First-principles data

formula, space group, case, theory, remark, result, lab value
HfZr2NbO8, Pmm2, "uniaxial strain ∥ [100]: +3%, transverse dimensions constant", PBEsol, doubtful, "near-Fermi-level density of states (DOS, window half-width ≈ 0.4 eV) 0.253 states/eV per atom", -
ZnCr2Te4, Fd-3m, -, PBE, -, "near-Fermi-level density of states (DOS, window half-width ≈ 0.4 eV) 0.218 states/eV per atom; degree of spin polarisation around EF 62.42 %; maximum spin magnetic moment on a single atom 3.021 μ_B", -
TaNbCN, P-6, +0.75% equibiaxial strain in (11-20), r2SCAN, -, "near-Fermi-level density of states (DOS, window half-width ≈ 0.4 eV) 0.328 states/eV per atom", -
W2Mo2SeTe7, Pm, shear strain of +6.75% between the [010] and [001] directions, LDA, -, "near-Fermi-level density of states (DOS, window half-width ≈ 0.4 eV) 0.315 states/eV per atom", -
NbZrTi2O8, P-4m2, -, optB88-vdW, doubtful, "near-Fermi-level density of states (DOS, window half-width ≈ 0.4 eV) 0.345 states/eV per atom; degree of spin polarisation around EF 60.79 %", -
cubic PdSe2, -, +4.5% equibiaxial strain in (001), rVV10, -, "near-Fermi-level density of states (DOS, window half-width ≈ 0.4 eV) 0.551 states/eV per atom; strain-induced change in total energy 19.15 meV atom⁻¹; mean in-plane stress (negative in compression) 3.521 GPa", -
NbWHf2O8, Pm, on the lattice of NbWTi2O8, AM05, -, "near-Fermi-level density of states (DOS, window half-width ≈ 0.4 eV) 0.281 states/eV per atom", -
TiTa5Ru6, P2/m, at 12 GPa, RPBE, -, "near-Fermi-level density of states (DOS, window half-width ≈ 0.4 eV) 0.589 states/eV per atom", -
TiHf2NbSi8, Pmm2, -, revTPSS, -, "near-Fermi-level density of states (DOS, window half-width ≈ 0.4 eV) 0.340 states/eV per atom", -
ScFe6Ge6, P6/mmm, -, PBE, -, "near-Fermi-level density of states (DOS, window half-width ≈ 0.4 eV) 0.792 states/eV per atom; degree of spin polarisation around EF -21.64 %; maximum spin magnetic moment on a single atom 1.893 μ_B", "ordered moment 1.52 μB (for Fe, 2 K, powder neutron diffraction)"
Cu2SnO4, Pbam, -, PBEsol, -, "near-Fermi-level density of states (DOS, window half-width ≈ 0.4 eV) 0.512 states/eV per atom; degree of spin polarisation around EF -47.60 %; maximum spin magnetic moment on a single atom 0.562 μ_B", -
CuMgS2, P-6m2, -, PBE, -, "near-Fermi-level density of states (DOS, window half-width ≈ 0.4 eV) 0.492 states/eV per atom; degree of spin polarisation around EF 7.95 %; maximum spin magnetic moment on a single atom 0.161 μ_B", -
Co3Ni2Cu3Al8, Pmm2, -, LDA, -, "near-Fermi-level density of states (DOS, window half-width ≈ 0.4 eV) 0.409 states/eV per atom; degree of spin polarisation around EF 1.80 %", -
AgCuAl3, P3m1, -2.4% equibiaxial strain in (0001), PBEsol, -, "near-Fermi-level density of states (DOS, window half-width ≈ 0.4 eV) 0.279 states/eV per atom; strain-induced change in total energy 11.22 meV atom⁻¹; mean in-plane stress (negative in compression) -4.906 GPa", -
Mn3S2Se, I-4m2, NSP calculation, revPBE, -, "near-Fermi-level density of states (DOS, window half-width ≈ 0.4 eV) 1.229 states/eV per atom; total energy relative to the ferromagnetically initialized calculation 1132 meV per Mn atom", -
Hf2NbCr2C5, R3m, spins alternating (10-10) planes, PBEsol, -, "near-Fermi-level density of states (DOS, window half-width ≈ 0.4 eV) 0.436 states/eV per atom; maximum spin magnetic moment on a single atom 1.379 μ_B", -